Simulation summary

MACE-MPA-0 (machine-learned potential) gives KAgTa2O6 (space group P4/mmm) ((1+1) SL) a heat of formation of -2.5 eV/atom.
PBE predicts that HfTaNbC3 (space group P3m1) has a computed band gap Eg of 0.0 eV.
PBE+D3(BJ) predicts that a sheet of InGaSeTe (two layers, turned 180°, Se over Te) (remark: doubtful) has an EA of 4.5 eV.
rev-vdW-DF2 gives HfSnS2Se2 (space group P3m1) a hole effective mass (harmonic mean over directions) of 0.581 mₑ.
PBEsol gives Hf2Zn (space group I4/mmm) a D(E) averaged from about 0.4 eV below to about 0.4 eV above EF of 0.743 states/eV per atom.
PBEsol+D3(BJ) gives MgSn2I3Br3 (space group P31m) (1 + 1 superlattice) a conduction-band effective mass of 0.29 mₑ.
r²SCAN predicts that TiTaWVC2 (space group Pm) ((2+2) SL) has a crystallographic density Dx of 10.81 g/cm³, an average nearest-neighbor distance of 2.097 Å, an a-axis lattice constant of 5.207 Å, a b lattice parameter of 3.027 Å, a cell length c of 9.508 Å and a cell angle beta (conventional cell) of 90.47 °.
PET-OMat-S (machine-learned potential) predicts that Mo2Ni2Cu2AlIr (space group Pmmm) ((1+1) SL) has a bulk modulus B of 200 GPa.
rev-vdW-DF2 gives Ti2SSe2Te (space group Pm) a D(E) averaged from about 0.4 eV below to about 0.4 eV above EF of 0.634 states/eV per atom.
PBEsol predicts that CsAlF4 (space group I-4m2) has a hole effective mass (harmonic mean over directions) of 5.029 mₑ.
r²SCAN+rVV10 predicts that MnCoNi (space group I4mm) (remark: doubtful) has a D(E) averaged from about 0.4 eV below to about 0.4 eV above EF of 1.383 states/eV per atom.
MS2 gives chalcopyrite AgInSe2 (remark: doubtful: it includes the strain energy of another functional's geometry) a heat of formation of -0.4 eV/atom. In experiments on it, the formation enthalpy is -241.8 kJ/mol, or -0.6265 eV/atom.
PBE+D3(BJ) predicts that MgCdCl4 (space group C2/m) has a volume of 23 Å3/atom.
r²SCAN predicts that Co2Pd2BiSbAs2 (space group Pmm2) ((2+2) SL) has a D(E) averaged from about 0.4 eV below to about 0.4 eV above EF of 0.618 states/eV per atom.
PBEsol predicts that MnAs (space group P63/mmc) has a heat of formation of -0.2 eV/atom. Measurements on MnAs (P63/mmc) find a formation enthalpy of -14 kcal/mol (298 K).
LDA gives HfTiGe2 (space group Amm2) a D(E) averaged from about 0.4 eV below to about 0.4 eV above EF of 0.496 states/eV per atom.
PBEsol predicts that Al2AsP (space group P-4m2) (4 + 4 superlattice) has a volume of 22 Å3/atom.
LDA gives a sheet of WSTe (remark: doubtful) an EA of 3.3 eV.
GLLB-SC gives 4H-ZnSe a conduction-band effective mass of 0.12 mₑ. As measured, ZnSe (zincblende, F-43m) has an electron mass of 0.14 m_e.
HSE06 gives a sheet of CdBr2 (two layers, parallel, Br over Cd) a computed band gap Eg of 4.3 eV.
PBEsol gives SnGe3S4 (space group Pm) a volume of 21 Å3/atom.
PET-MAD-S 1.6 (machine-learned potential) gives In4AsPSb2 (space group P2221) ((2+2) SL) a G_VRH of 22.90 GPa and an isotropic Young's modulus in the Voigt–Reuss–Hill (VRH) scheme of 59.70 GPa.
PW91 predicts that a 2D sheet of PtClBr has a D(E) averaged from about 0.2 eV below to about 0.2 eV above EF of 2.100 states/eV per atom.
LDA predicts that a 2D sheet of WS2 (parallel-stacked bilayer, S on top of W) (remark: doubtful) has a valence band maximum below the vacuum level of 5.5 eV.
r²SCAN+D3(BJ) gives a sheet of InS (two layers, turned 180°, S over a hollow) a computed direct gap Eg,dir of 1.732 eV.
LDA gives Tl2TeCl6 (space group Fm-3m) a volume of 25 Å3/atom. When Tl2TeCl6 (Fm-3m) is measured, the volume is 28.68 Å³/atom (diffraction).
LDA gives CdZn3SeSTe2 (space group P3m1) (1 + 1 superlattice) (remark: doubtful) an elastic modulus C44 of 18.42 GPa, a ν (Hill average) of 0.353, a polycrystalline P-wave velocity of 3.863 km s⁻¹, a vt (polycrystal) of 1.843 km s⁻¹ and an elastic-constant Debye temperature TD of 211.3 K.
PBEsol predicts that Pb4S2SeTe (space group Pm) has a heat of formation of -0.5 eV/atom.
MACE-MPA-0 (machine-learned potential) gives Hf4CN (space group I-4m2) a heat of formation of -1.0 eV/atom.
RPBE gives FeNiSeTe (space group P3m1) ((1+1) SL) a total magnetic moment per atom of 0.6 μB/atom.
PET-OMAD-S (machine-learned potential) gives Sc2Ag4MgAl (space group P4/nmm) ((2+2) SL) a bulk modulus B of 86 GPa.
revTPSS gives a sheet of ScSbSe2Te (two layers, parallel, Te over a deeper Se) (remark: doubtful) an E_vac − EF of 3.8 eV.